DFT results

Within r2SCAN, from the Fermi surface, FeNi₃Be₂ (P4/mmm) is found to have a mean plasma energy ħω_p of 5.89 eV.

Within r2SCAN, from the Fermi surface, MnP-type iridium monosilicide is found to have a mean plasma energy ħω_p of 3.83 eV.

Within r2SCAN+rVV10, from the Fermi surface, rock-salt HfN (Fm-3m) is found to have a mean plasma energy ħω_p of 9.40 eV. Measurements on HfN (Fm-3m) find a plasma energy of 7.3 eV (film, 295 K, Drude-Lorentz fit to published optical spectra).

Zr₂TiN₃ (P3̄m1) was studied in r2SCAN, from the Fermi surface, where its mean plasma energy ħω_p equals 6.91 eV.

Within r2SCAN, from the Fermi surface, CeCoAl₄ (Pmma) is found to have a mean plasma energy ħω_p of 1.72 eV.

Within r2SCAN, from the Fermi surface, Y₂Ni₁₅Cu₂ (R3̄m) is found to have a mean plasma energy ħω_p of 3.12 eV.

Within r2SCAN, from the Fermi surface, Y₄IrCu₃ (Pmm2) is found to have a mean plasma energy ħω_p of 3.40 eV.

Within r2SCAN, from the Fermi surface, IrO2 (Pa-3) is found to have a mean plasma energy ħω_p of 3.12 eV.

Within r2SCAN, from the Fermi surface, TbAl₄ (Imma) is found to have a mean plasma energy ħω_p of 3.99 eV.

Within r2SCAN, from the Fermi surface, Fe₃CoAl₄ (P4/mmm) is found to have a mean plasma energy ħω_p of 2.78 eV.

monoclinic Co4Al13 (C2/m) was studied in r2SCAN, from the Fermi surface, where its mean plasma energy ħω_p equals 2.24 eV.

Within r2SCAN, from the Fermi surface, Sc₂Ni₃Ru (P6₃/mmc) is found to have a mean plasma energy ħω_p of 3.19 eV.

Within r2SCAN, from the Fermi surface, CrB-type ThIr is found to have a mean plasma energy ħω_p of 5.66 eV.

Within r2SCAN, from the Fermi surface, Zr5Al3 (I4/mcm) is found to have a mean plasma energy ħω_p of 2.25 eV.

GdIrIn (P-62m) was studied in r2SCAN, from the Fermi surface, where its mean plasma energy ħω_p equals 2.48 eV.

Within r2SCAN, from the Fermi surface, CaIrCu (Imma) is found to have a mean plasma energy ħω_p of 4.19 eV.

ZrNiAl (P6̄2m) was studied in r2SCAN, from the Fermi surface, where its mean plasma energy ħω_p equals 2.85 eV.

Within r2SCAN, from the Fermi surface, La₂Rh₂Zn (C2/c) is found to have a mean plasma energy ħω_p of 2.60 eV.

Within r2SCAN, from the Fermi surface, Mn₅Al₈ (I4̄3m) is found to have a mean plasma energy ħω_p of 1.32 eV.

B2 NiZn was studied in r2SCAN, from the Fermi surface, where its mean plasma energy ħω_p equals 6.49 eV.

Within r2SCAN, from the Fermi surface, Ag5Al4 (Cmcm) is found to have a mean plasma energy ħω_p of 4.63 eV.

Gd₃Al₂ (P4₂/mnm) was studied in r2SCAN, from the Fermi surface, where its mean plasma energy ħω_p equals 1.86 eV.

Within r2SCAN, from the Fermi surface, HfNb2C2 (R-3m) is found to have a mean plasma energy ħω_p of 3.81 eV.

Pt₂CuAl (P4/mmm) was studied in r2SCAN, from the Fermi surface, where its mean plasma energy ħω_p equals 4.31 eV.